Calculated properties

Cr2AlB2 MAB phase, (100) slab, 7.3 Å thick film | GGA-PBEsol | work function 4.28 eV
Hf4AuS8 [I-4m2], neutral S vacancy (4-fold site), 26-atom cell, from the pure elements | r²SCAN | formation energy 1.72 eV
SrZnF4 [C2/c], Ba substituting for Sr (BaSr), 1/4 substitution | PBEsol+D3 (remark: doubtful: it includes the strain energy of another functional's geometry) | substitution energy 0.35 eV
ZrSn3S7Se [Pm], sheet, 2 layers | MACE-MPA-0+D3(BJ) (machine-learned potential) | cleavage energy 0.38 J/m²
Fr2ThI6 [P-3m1], (10-10) slab, 21.8 Å thick film | PET-MAD-S 1.6 (machine-learned potential) | surface energy 0.08 J/m²
Sr2Pt4Ga3Sn [P-4m2], neutral Sn antisite on the Pt site (SnPt) (site 3 of 3), calculated in a cell of 30 atoms | GGA-PBEsol | density of states within about 0.4 eV of the Fermi level 0.430 states/eV per atom
PtAgCu2 [R-3m], (11-20) slab, 5.4 Å thick film | r²SCAN (remark: doubtful) | density of states within about 0.2 eV of the Fermi level 0.407 states/eV per atom
CsCr5Se8 [C2/m], neutral native Cr interstitial (Cr_i), calculated in a cell of 28 atoms | HSE | net spin moment of the cell 36 μB | largest spin moment on one atom 3.783 μB
NaLiZnTe2 [P3m1], (11-20) slab, 8.8 Å thick film | MS-B86bl | electron affinity 2.81 eV
Ag2CuIn4 [C2/m] | HSE03 | density of states within about 0.2 eV of the Fermi level 0.341 states/eV per atom
nickel pyrovanadate (Ni2V2O7) [C2/c] | r²SCAN (remark: not the ground state) | volume 13.0 Å³ per atom; vs experiment: Ni2V2O7 (P21/c): volume = 11.33 Å³/atom (diffraction)
Li2Ba2ZrS5 [C2/m], (010) slab, 6.0 Å thick film | rVV10 (remark: doubtful: it includes the strain energy of another functional's geometry) | surface energy 0.90 J/m²
SrCa2YSe4 [P2/m], neutral Sr vacancy, 32-atom cell | vdW-DF-cx | density of states within about 0.4 eV of the Fermi level 0.210 states/eV per atom
Sc6NiGa5 [Cmmm], (010) slab, 13.9 Å thick film | r2SCAN+rVV10 (remark: doubtful: it includes the strain energy of another functional's geometry) | surface energy 1.40 J/m²
Ag2Ga2SSe3 [C2] | LDA | theoretical band gap 0.38 eV
CaIr2GaSi [P4/nmm], (100) surface, 6.2 Å film | HSE | work function 4.30 eV
ZnInSn [F-43m], Li substituting for Zn (LiZn), 1/8 substitution | r2SCAN+SOC (remark: doubtful: it includes the strain energy of another functional's geometry) | substitution energy -0.78 eV
TiZrTaSe6, 2D sheet | HSE | work function 5.09 eV
Ca3HfZr2N6 [C2/m], (100) slab, 7.0 Å thick film | HSEsol | electron affinity 2.09 eV
Rb2Na3Br5 [C2/m], (010) slab, 6.7 Å thick film | GGA-PBEsol | electron affinity 2.07 eV
HfSnGe2O8 [Cmmm], (010) slab, 9.9 Å thick film | HSE | theoretical band gap 3.26 eV
TaVGe [P4/nmm], neutral Ge vacancy (Vac_Ge), calculated in a cell of 24 atoms | BEEF-vdW | density of states within about 0.4 eV of the Fermi level 0.628 states/eV per atom
SrGa5 [P6/mmm], (11-20) slab, 11.4 Å thick film | LDA | theoretical band gap 0.00 eV
Cs2SiH2F4 [C2/m] | r²SCAN | formation energy -2.37 eV per atom